When La2PdAg2Bi4 (P21/m, monoclinic) is calculated with r2SCAN+rVV10, the volume is 26 Å³/atom.
We ran r²SCAN on Y2Cu5Bi (Amm2, orthorhombic) and found that its volume is 19 Å³/atom.
We ran optB86b-vdW on SbSI (P3m1, trigonal) and found that its volume is 31 Å³/atom. Measurements on SbSI (Pnma) find a volume of 29.49 Å³/atom (diffraction).
We ran r2SCAN+rVV10 on NbFeNiAs (Pmm2, orthorhombic) and found that its volume is 14 Å³/atom.
When VF3 (R-3c) is calculated with r2SCAN+U, the volume is 13 Å³/atom. As measured, it has a volume of 12.95 Å³/atom (diffraction).
We ran LAK on BaSi2 (P21/m) and found that its volume is 33 Å³/atom. When BaSi2 (P-3m1) is measured, the volume is 25.20 Å³/atom (diffraction).
When CoScVS4 (Cm, monoclinic) is calculated with r2SCAN+rVV10, the volume is 17 Å³/atom.
When Mg3Co4Ge3 (I4/mmm, tetragonal) is calculated with r²SCAN, the volume is 15 Å³/atom.
We ran r2SCAN+rVV10 on ThCu5Sb3 (P21/m, monoclinic) and found that its volume is 19 Å³/atom.
We ran r²SCAN on Zr3Mo5N3 (P4/mmm, tetragonal) and found that its volume is 14 Å³/atom.
When PdCuC (P3m1, trigonal) is calculated with r²SCAN, the volume is 11 Å³/atom.
We ran r²SCAN on Li25PdTe13 (Pmmm) and found that its volume is 23 Å³/atom.